Simulation summary

Task: estimate the r2SCAN+rVV10 result for an In-on-Mg substitution (site 1 of 2) in MgS in P6_3mc, hexagonal (1 in 16) (remark: doubtful: it includes the strain energy of another functional's geometry).
Answer: energy of substitution 3.2 eV

When Mg0.25Zn0.75O (alloy, wurtzite, P63mc) is measured, the band gap is 3.8 eV (film, 300 K, optical absorption).
Q: What does HSE06@PBE give for MgZn3O4 in P3m1?
A: The calculated minimum direct energy gap is 2.878 eV.

Task: estimate the r2SCAN+rVV10 result for anti-NiAs-type NbN(10-10) (7.7 Å film) (remark: doubtful: it includes the strain energy of another functional's geometry).
Answer: surface energy per unit area 2.7 J/m^2

Task: estimate the HSE06 result for PbMgO3(11-20) in R3c, rhombohedral (5.4 Å film).
Answer: VBM depth below vacuum 7.8 eV

Task: estimate the PBEsol result for CuAu-type GaInP2.
Answer: cell volume per atom 23 Å3/atom

Q: What does PBEsol+D3(BJ) give for ZnGeAsP in I2_12_12_1, orthorhombic (remark: doubtful: it includes the strain energy of another functional's geometry)?
A: The ΔE_mix vs. I-42d ZnGeP2 and I-42d ZnGeAs2 is 5.755 meV atom⁻¹.

Task: estimate the r2SCAN result for an In-on-Sc substitution in cryolite-type ScNa3Cl6 (1 in 4) (remark: doubtful: it includes the strain energy of another functional's geometry).
Answer: energy of substitution 4.3 eV

Task: estimate the LDA result for Sn6Ge8SiC5 in Pm, monoclinic.
Answer: ΔE_mix vs. R3m Sn3Ge4Si3 and R3m Sn3Ge4C3 59.20 meV atom⁻¹

Q: What does r2SCAN give for Ti3HfN2(010) in Amm2, orthorhombic (13.9 Å film)?
A: The calculated VBM–CBM gap is 0.0 eV.

Q: What does PBEsol give for a neutral Si-on-C antisite in CSi7 in P-4m2, tetragonal (32-atom cell, C-rich)?
A: The defect formation enthalpy ΔHf is -1.7 eV.

Q: What does MACE-MPA-0 (machine-learned potential) give for Ta2YLaO8 in C2, monoclinic?
A: The Hill-averaged shear modulus GH is 61.23 GPa, the Hill-averaged Young's modulus is 160.0 GPa, the polycrystalline Poisson's ratio ν (Hill average) is 0.307, the longitudinal sound velocity vl (polycrystalline) is 5.434 km/s, the shear sound speed (polycrystalline) is 2.869 km/s and the Debye temperature from elastic constants is 402.5 K.

Q: What does PBE give for the (110) surface of RbNaClI in P4mm (12.9 Å film)?
A: The conduction band minimum below the vacuum level is 1.9 eV.